Calculated properties

- W2MoCo3 (#25), ε_biax = +1.2% in the (010) plane: HSE06 (remark: doubtful: the k-mesh, or the interpolation on it, may be too coarse) average DOS within approximately ±0.2 eV of the Fermi level 0.640 states/eV per atom
- SnPd4In (#65): r2SCAN+rVV10 average DOS within approximately ±0.2 eV of the Fermi level 0.366 states/eV per atom
- TaCo5Al4 (#123): PBEsol average DOS within approximately ±0.2 eV of the Fermi level 0.415 states/eV per atom
- C2H16B9N (#4): PET-OMat-S+D3(BJ) (machine-learned potential) heat of formation -0.09 eV/atom
- CsRb2RhO4 (#119), uniaxial [001] strain of -1%: HSE06 net magnetic moment μ 0.25 μB/atom
- C3H5NS2 (#2), pressurized to 1.5 GPa: rVV10 average electron effective mass 2.56 m0
- Zr2TiS6 (#162), P-31m-type order, 33% pairs of dissimilar atoms: r2SCAN+rVV10 ρ 3.603 g cm⁻³, ⟨d_NN⟩ 2.508 Å, lattice parameter a 6.224 Å, c-axis lattice parameter 11.61 Å
- V5S2 (I4/mmm): HSE06+D3(BJ) atomic volume 12.6 Å³/atom
- RhNi7 (#225), ε_biax = -2.4% in the (001) plane: PBEsol ρ 10.01 g cm⁻³, ⟨d_NN⟩ 2.428 Å, shortest Rh nearest-neighbour distance 2.428 Å, maximum distance from Rh to its first-shell neighbors 2.493 Å, out-of-plane strain normal to (001) 2.754 %
- MgV2O4 (Cmcm), spins alternating (010) planes: PBEsol net magnetic moment μ 0.00 μB/atom
- Mn3Fe2Co2 (#69): PBEsol average DOS within approximately ±0.2 eV of the Fermi level 1.599 states/eV per atom, electron spin polarization in an energy window around E_F 9.24 %, highest spin magnetic moment among all atomic sites 2.248 μ_B
- americium dioxide (#141): PBEsol heat of formation -3.00 eV/atom; vs experiment: AmO2 (Fm-3m): formation enthalpy -932.3 kJ/mol, or -3.221 eV/atom (298 K, solution calorimetry)
- Ti3Pd5 (#123), uniaxial [100] strain of +1.2%: r2SCAN c-axis lattice parameter 11.44 Å, ρ 9.124 g cm⁻³, ⟨d_NN⟩ 2.661 Å, shortest Pd nearest-neighbour distance 2.610 Å, maximum distance from Pd to its first-shell neighbors 3.314 Å, mean transverse strain ε_trans -0.532 %; vs experiment: unstrained Ti3Pd5 (tetragonal tP8, P4/mmm): a = 3.263, c = 11.436 Å
- tetragonal triuranium silicide: r2SCAN+SOC atomic volume 19.1 Å³/atom; vs experiment: volume 19.77 Å³/atom (diffraction)
- Zr3CN2 (P63/mmc): PET-OMat-S (machine-learned potential) (remark: without LO-TO splitting) maximum zone-center phonon frequency (no LO-TO splitting) 664 1/cm
- ordered Hf0.75Zr0.25O2 (#115), -3% (110) biaxial strain, out-of-plane dimension fixed: GW (G₀W₀@PBE) calculated bandgap 5.79 eV
- Ir7RhNi2 (P3m1), +1.5% uniaxial strain along [0001]: r2SCAN lattice parameter a 2.698 Å, c-axis lattice parameter 21.64 Å, ρ 19.05 g cm⁻³, ⟨d_NN⟩ 2.637 Å, shortest Ni nearest-neighbour distance 2.568 Å, maximum distance from Ni to its first-shell neighbors 2.698 Å
- C32H22CuN8O4S4 (#1): rVV10+SOC (remark: doubtful) hole effective mass (harmonic mean over directions) 3.146 m0
- Ti2CoPd2Si4 (#164): PBEsol heat of formation -0.51 eV/atom
- C4H5NO4S (P-1), -1% biaxial strain in the (100) plane: r2SCAN+D3(BJ) maximum distance from H to its first-shell neighbors 1.092 Å, out-of-plane strain normal to (100) 1.374 %
- CoCu2 (#164), ε_biax = +3% in the (0001) plane: PBEsol out-of-plane strain normal to (0001) -1.952 %
- PbHg2ZnTe4 (#82): SG4 lowest optical phonon frequency at Γ (imaginary shown as negative) 15.15 1/cm
- C8H10Sb2 (#14): TASK (remark: doubtful: the gap is so narrow that the bands may be inverted) hole effective mass (harmonic mean over directions) 0.776 m0
- CsMg2Cd2As3 (#115): PET-MAD-S 1.6+D3(BJ) (machine-learned potential) heat of formation -0.62 eV/atom